Y8C2BiPb3 in Amm2, (001)-plane biaxial strain: -0.8% / r²SCAN+rVV10 / average DOS within approximately ±0.4 eV of the Fermi level: 0.451 states/eV per atom
Ti5Al11 in P4mm, +2.4% [110] uniaxial strain / HSE06 / average DOS within approximately ±0.4 eV of the Fermi level: 0.312 states/eV per atom
SrPbHfNbO6 in P4/nmm / r²SCAN / average DOS within approximately ±0.4 eV of the Fermi level: 0.356 states/eV per atom
Lu9ZnGa2 in Cmmm, lattice fixed to that of Y9ZnGa2 / HSE06 / average DOS within approximately ±0.4 eV of the Fermi level: 0.824 states/eV per atom
Zr2TiMo9 in Immm / HSEsol / average DOS within approximately ±0.4 eV of the Fermi level: 0.509 states/eV per atom
Ru2CuAl6 in C2/c / OFR2 / average DOS within approximately ±0.4 eV of the Fermi level: 0.478 states/eV per atom
RuGe2 in Cmce / HISS / average DOS within approximately ±0.4 eV of the Fermi level: 0.390 states/eV per atom
Sc5NbRu8In2 in P2/m / HSE06 / average DOS within approximately ±0.4 eV of the Fermi level: 0.462 states/eV per atom
Ta2Nb2Cr6CoNi in P2/m / r²SCAN / average DOS within approximately ±0.4 eV of the Fermi level: 1.206 states/eV per atom
V2Ni12Si7 in P-3 / HSEsol / average DOS within approximately ±0.4 eV of the Fermi level: 0.253 states/eV per atom / spin polarization near E_F: -37.57 % / maximum site-projected spin moment: 2.363 μB
SrCa5Pt3Li3 in Cm, at 0.5 GPa / PBEsol (remark: doubtful: the average over energy may be far from the value at the Fermi level itself, and can even change the other way) / average DOS within approximately ±0.4 eV of the Fermi level: 0.546 states/eV per atom
Ti3VSe3Te5 in P3m1 / LDA / average DOS within approximately ±0.4 eV of the Fermi level: 0.675 states/eV per atom / spin polarization near E_F: -3.33 % / maximum site-projected spin moment: 0.877 μB
MnCoFe6Pt2Ni6 in Cm / HISS / average DOS within approximately ±0.4 eV of the Fermi level: 0.222 states/eV per atom / spin polarization near E_F: -22.92 % / maximum site-projected spin moment: 4.028 μB
V2MoO8 in C2/m, P = 4 GPa / PBEsol / average DOS within approximately ±0.4 eV of the Fermi level: 0.155 states/eV per atom
W3VS3Se5 in P3m1 / LDA / average DOS within approximately ±0.4 eV of the Fermi level: 0.288 states/eV per atom / spin polarization near E_F: -4.77 % / maximum site-projected spin moment: 0.364 μB
CaIrP in Pmc21 / r²SCAN / average DOS within approximately ±0.4 eV of the Fermi level: 0.534 states/eV per atom
ZrPbTe4 in Cmc21, at 1.5 GPa / rev-vdW-DF2 / average DOS within approximately ±0.4 eV of the Fermi level: 0.232 states/eV per atom
Si6C5Sn in P3m1, P = 1 GPa / r²SCAN+rVV10 / average DOS within approximately ±0.4 eV of the Fermi level: 0.223 states/eV per atom
LaFe3O4 in Pm-3n, lattice fixed to that of LaAg3O4 / HSEsol / average DOS within approximately ±0.4 eV of the Fermi level: 0.330 states/eV per atom / spin polarization near E_F: -76.19 % / maximum site-projected spin moment: 3.563 μB
PtCo5Al6 in Cmmm / PBEsol / average DOS within approximately ±0.4 eV of the Fermi level: 0.503 states/eV per atom / spin polarization near E_F: 21.01 % / maximum site-projected spin moment: 0.329 μB
Ba3NbFe2S9 in P-3m1 / HSE06 / average DOS within approximately ±0.4 eV of the Fermi level: 0.276 states/eV per atom / spin polarization near E_F: 1.68 % / maximum site-projected spin moment: 3.935 μB
Hf7Ni6 in R-3m / optPBE-vdW / average DOS within approximately ±0.4 eV of the Fermi level: 1.006 states/eV per atom
TiNb2Ru4Al in R3m, R3m site ordering, fraction of unlike pairs = 50% / r²SCAN+SOC / average DOS within approximately ±0.4 eV of the Fermi level: 0.485 states/eV per atom
Ti3Ru3IrPt2Sn3 in Imm2, +2.25% [100] uniaxial strain / r²SCAN+D3(BJ)-ATM (remark: doubtful: the average over energy may be far from the value at the Fermi level itself, and can even change the other way) / average DOS within approximately ±0.4 eV of the Fermi level: 0.330 states/eV per atom
Y6HgIn5 in Cmmm / MS1 / average DOS within approximately ±0.4 eV of the Fermi level: 0.585 states/eV per atom
Mn3Sn2 in Pnma, shear strain of +5.4% between the [100] and [010] directions / r²SCAN / average DOS within approximately ±0.4 eV of the Fermi level: 0.601 states/eV per atom / spin polarization near E_F: -43.70 % / maximum site-projected spin moment: 3.809 μB [expt.: unstrained Mn3Sn2 (Pnma): ordered moment 3 μB (powder, for Mn, neutron diffraction at low temperature)]
PdNi in Cmcm, FM state / PBEsol+SOC / average DOS within approximately ±0.4 eV of the Fermi level: 1.607 states/eV per atom / maximum site-projected spin moment: 0.804 μB / maximum on-site orbital magnetic moment (absolute value): 0.079 μB
HfZr3Co4Pt4In4 in P-43m / LDA / average DOS within approximately ±0.4 eV of the Fermi level: 0.809 states/eV per atom / spin polarization near E_F: -16.48 % / maximum site-projected spin moment: 0.762 μB
TiNbSi4 in C2/m, -1.5% biaxial strain in the (001) plane / BLYP / average DOS within approximately ±0.4 eV of the Fermi level: 0.406 states/eV per atom
HfCuPb in Pnma / r²SCAN / average DOS within approximately ±0.4 eV of the Fermi level: 0.494 states/eV per atom
silver(I) arsenate (Ag3AsO4) in P-43n, (001)-plane biaxial strain: -1% / PBEsol / average DOS within approximately ±0.4 eV of the Fermi level: 0.317 states/eV per atom / energy difference ΔE with respect to the unstrained lattice: 0.846 meV atom⁻¹ / ⟨σ_∥⟩ (tension positive): -0.845 GPa
ZrTiAs2Se2 in Imm2 / PBEsol / average DOS within approximately ±0.4 eV of the Fermi level: 0.210 states/eV per atom